DFT results

RhTa$_{2}$Zr$_{2}$ in I4/mmm, no. 139 by DFT-PBEsol → volume per atom 18.2 Å^3/atom
O$_{3}$PdSe in C2/m, no. 12, two-dimensional crystal, 1-layer-thick film by hybrid DFT (HSE06) → EA 4.05 eV
CuIrMg$_{3}$ in Cmcm, no. 63 by DFT-PBEsol (remark: without LO-TO splitting) → maximum zone-center phonon frequency (no LO-TO splitting) 315 cm^-1
Li$_{3}$O$_{4}$Ta in I-43m, no. 217, Zn at the Li position (Zn$_{\mathrm{Li}}$), 1 in every 12 substituted by hybrid DFT (HSE06) → calculated widest gap in the density of states around E$_{F}$ 3.561 eV, calculated HOMO-LUMO energy gap ΔE$_{HL}$ 1.103 eV, total magnetization of the cell 1 μ_B, largest on-site spin moment 0.198 μ_B; vs expt.: undoped Li3O4Ta (alloy, Fm-3m): band gap = 4.65 eV
Al$_{4}$Mn$_{5}$Ta in P4/mmm, no. 123 by hybrid DFT (HSE06) (remark: doubtful: it includes the strain energy of another functional's geometry) → heat of formation 0.12 eV atom⁻¹
ferroelectric LiO$_{3}$Ta in R3c, no. 161, Co at the Ta position (Co$_{\mathrm{Ta}}$), 1 in every 8 substituted by TASK → calculated widest gap in the density of states around E$_{F}$ 1.508 eV, calculated HOMO-LUMO energy gap ΔE$_{HL}$ 0.000 eV; vs expt.: undoped LiO3Ta (R3c): band gap = 4.71 eV (UV absorption edge)
TiRhCoZn in F-43m by hybrid DFT (HSE06) → mean density of states in a window of roughly ±0.2 eV centred on E$_{F}$ 0.078 states/eV per atom
Cd$_{4}$Se$_{2}$Te$_{3}$Zn in Imm2, no. 44, neutral Cd monovacancy (V$_{\mathrm{Cd}}$) (site 4 of 4), 30 atoms/cell by r2SCAN+D4 (remark: doubtful: the moment doesn't fit the electron count, so bands are partly filled on this k-mesh) → total magnetization of the cell 1.238 μ_B, largest on-site spin moment 0.227 μ_B
Al$_{4}$CuRu in P4/nbm, no. 125, (101) facet, 11.7 Å thick film by rev-vdW-DF2 (remark: doubtful: it includes the strain energy of another functional's geometry) → surface energy γ 1.49 J/m2
BaCu2Se2 in P-3m1, (11-20) surface, 10.4 Å film by DFT (LDA) → calculated band-gap energy 0.63 eV; vs expt.: BaCu2Se2 (Pnma): optical gap = 1.8 eV (roughly, at room temperature, by optical transmission and diffuse reflectance, on a polycrystal)
Au$_{3}$Se$_{4}$V in P-43m, no. 215 by rSCAN → heat of formation -0.27 eV atom⁻¹
FeV$_{11}$ in C2/m, no. 12, neutral vanadium monovacancy (v$_{\mathrm{V}}$) (site 4 of 5), 24 atoms/cell by optB88-vdW → mean density of states in a window of roughly ±0.4 eV centred on E$_{F}$ 1.402 states/eV per atom
As$_{2}$NNi$_{2}$Sr$_{2}$ in C2/m, no. 12, Ge at the As position (Ge$_{\mathrm{As}}$), 1 in every 8 substituted by DFT-PBEsol → ΔE$_{sub}$ 0.48 eV
FePd$_{4}$ in I4/m, no. 87 by MACE-MPA-0 (machine-learned potential) (remark: without LO-TO splitting) → maximum zone-center phonon frequency (no LO-TO splitting) 195 cm^-1
Co$_{3}$NiPd in Cmcm, no. 63, (001) facet, 8.1 Å thick film by DFT (r2SCAN) → magnetization M 1.36 Bohr magnetons per atom
Pb4S3Se in Pmmn, (100) surface, 10.5 Å film by WC (remark: doubtful: it includes the strain energy of another functional's geometry) → surface energy γ 0.61 J/m2
W4MoS7Se3 in Cm by r2SCAN+D3(BJ) → volume per atom 18.8 Å^3/atom
ZnCdGe2As4 in P1 by DFT (r2SCAN) → unit-cell parameter a 6.978 Å, cell length b 6.983 Å, c-axis length 13.01 Å, density ρ 5.417 g/cm³, average nearest-neighbor distance 2.463 Å, mean nearest-neighbour (NN) distance of germanium for a coordination number of 4 2.446 Å
AgF$_{3}$Rb in I4/mcm, no. 140, O at the F position (O$_{\mathrm{F}}$) (site 2 of 2), O doping level: 16.7% by DFT (LDA) → mean density of states in a window of roughly ±0.4 eV centred on E$_{F}$ 0.380 states/eV per atom
MgRh$_{2}$ in Fd-3m, no. 227, Pt at the Rh position (Pt$_{\mathrm{Rh}}$), 1 in every 16 substituted by DFT-PBEsol → ΔE$_{sub}$ -0.67 eV
Ag$_{3}$Pt in I4/mmm, no. 139, (100) facet, 8.1 Å thick film by DFT-PBEsol → surface energy γ 1.36 J/m2
Pt$_{2}$S$_{8}$Se$_{2}$Sn$_{3}$ in P3m1, no. 156, Sb at the S position (Sb$_{\mathrm{S}}$) (site 5 of 8), 1 in every 24 substituted by PET-MAD-S 1.6+D3(BJ) (machine-learned potential) → ΔE$_{sub}$ 0.46 eV
As$_{4}$BeMgSn$_{2}$ in I-4, no. 82, (100) facet, 14.4 Å thick film by MACE-MPA-0 (machine-learned potential) → surface energy γ 0.69 J/m2
Ti2CSi in P63/mmc, Ga substituting for Si, 1 in 8 by DFT (LDA) (remark: doubtful: it includes the strain energy of another functional's geometry) → ΔE$_{sub}$ 0.16 eV